Calculated properties

Ni5Zn3B2 (P4/mbm, no. 127)
functional: r²SCAN
bulk modulus: 184 GPa

LaAl2Ge2 (P-3m1, no. 164)
functional: r²SCAN
calculated band gap: 0.00 eV
experiment: band gap 0 eV (a metal, no gap)

SrCa(CO3)2 (Pmc21)
functional: r²SCAN
density: 3.34 g/cm³
energy above competing phases: 3 meV/atom
cohesive energy: 6.06 eV/atom

CaTh(AsO4)2 (I-4m2, no. 119)
functional: r²SCAN
density: 5.45 g/cm³
cohesive energy: 5.59 eV/atom
experiment: Ca0.5Th0.5AsO4 (alloy, zircon, I41/amd): density 5.479 g/cm³ (directly measured density)

Ba2Ti4O7N (I4/mmm, no. 139)
functional: r²SCAN
formation energy: -3.09 eV/atom

K2Ag (P-3m1, no. 164)
functional: r2SCAN+rVV10
net magnetic moment: 0.00 μB/atom

Ti2W3N5 (Cm, no. 8)
functional: r2SCANh
formation energy: -1.01 eV/atom

Ba2Sc3Ge4 (Pnma, no. 62)
functional: a learned potential, on a structure that the potential relaxed and DFT didn't
volume by a learned potential, on a structure that it relaxed and DFT didn't: 24.97 Å³ per atom
formation energy by a learned potential, on a structure that it relaxed and DFT didn't: -0.712 eV per atom
energy above rivals by a learned potential, on a structure that it relaxed and DFT didn't: 82 meV per atom

Rh5Bi8(110) slab (C2/m, no. 12)
functional: RPBE
adsorption energy of C by RPBE: 3.37 eV

tantalum pentoxide(221) slab (Fm-3m, no. 225)
functional: r²SCAN
surface energy: 0.83 J/m2

α-Fe2O3 (R-3c)
functional: GGA-PBEsol
formation energy: -1.31 eV/atom
experiment: formation enthalpy -824.2 kJ/mol (haematite, 298.15 K)

Rb2HfO2(O2) (C2/c, no. 15)
functional: PBE0
volume: 18.2 Å³/atom

BeRh2O4(100) slab (Pnma, no. 62)
functional: r²SCAN
surface energy: 2.07 J/m2

Cs4TlPb2BiF12 (P21/m)
functional: HSE
volume: 23.8 Å³/atom

AlGe2AsO8 (Cmmm)
functional: r²SCAN
density: 5.69 g/cm³
energy above competing phases: 11 meV/atom
cohesive energy: 5.06 eV/atom

LaAlN2 (P21/c, no. 14)
functional: HSE
calculated band gap: 3.58 eV

ScZrCo2Si2 (P21/m, no. 11)
functional: r²SCAN
shear modulus: 92 GPa
Young's modulus: 229 GPa

Li4Mg2GeSi3Te4S8 (P1, no. 1)
functional: derived from HSE06, and from the study of doping limits (r2SCAN, against HSE06's band edges)
span between the two doping limits: 0.54 eV

TaPd4PtAu2Bi (Amm2, no. 38)
functional: GGA-PBEsol
volume: 17.7 Å³/atom

Mg2HfV2O6 (Pnma)
functional: r2SCAN+U
largest atomic moment: 2.12 μB
magnetisation: 0.00 T
lead of parallel spins over the best other order: -188.9 meV per magnetic atom

zinc tin phosphide (Pmc21, no. 26)
functional: a fit to the RPA's screening (on r2SCAN's bands)
inverse range of the screening: 1.22 Å⁻¹

Cu17O18(001) slab (P-1, no. 2)
functional: r2SCAN+U+rVV10
work function: 6.59 eV

Ag2CuTaTe4 (P-42m, no. 111)
functional: HSE
calculated least direct gap: 2.26 eV

Hf4Zr4TlSi8Sb4Te4 (Cmmm, no. 65)
functional: r2SCAN+rVV10
bulk modulus: 62 GPa

Cu4Sn3Sb(0001) slab (P3m1, no. 156)
functional: r2SCAN+rVV10
surface energy: 0.40 J/m2

Sc3TaC3 (P21/m, no. 11)
functional: r2SCAN+rVV10
calculated band gap: 0.00 eV

Ca7Cu16CoO32 (P1)
functional: r2SCAN+U
bulk modulus: 132 GPa

CuGa3TeS4 (P1, no. 1)
functional: the study of doping limits (r2SCAN, against HSE06's band edges)
p-type doping limit above the valence-band top: 0.55 eV
n-type doping limit below the conduction-band bottom: 0.87 eV
lower doping limit: 0.55 eV

double perovskite Sr2CoNbO6 (Fm-3m, no. 225)
functional: r2SCAN+U
calculated least direct gap: 2.46 eV

Sc4Ti3WN8 (R-3m, no. 166)
functional: GGA-PBEsol
density: 6.35 g/cm³
energy above competing phases: 6 meV/atom
states at Fermi level: 0.33 per eV per atom

KCu3Ni3In(P2O7)4 (P2, no. 3)
functional: r2SCAN+U
shear modulus: 55 GPa
Young's modulus: 143 GPa

triclinic copper tungstate (P-1, no. 2)
functional: r²SCAN
formation energy: -1.79 eV/atom
experiment: formation enthalpy -1105 kJ/mol (298 K)